Computed values

According to r2SCAN, Pb3STe2 (space group I4/mmm) (-1.6% biaxial strain in the (001) plane) has a strain normal to the (001) plane of 0.293 %.
At the PBEsol level, MnP-type PtGe ((001) biaxial strain, ε = +0.5%) shows a lattice constant a of 5.769 Å, a lattice constant b of 3.720 Å, a lattice constant c of 6.056 Å, a density of 13.68 g/cm³, a mean distance to the nearest neighbour of 2.489 Å and a shortest distance from Ge to its first shell of neighbours of 2.489 Å. Experiment gives PtGe (Pnma) a = 5.75, b = 3.72, c = 6.11 Å (powder, X-ray diffraction, on the paper's own axes).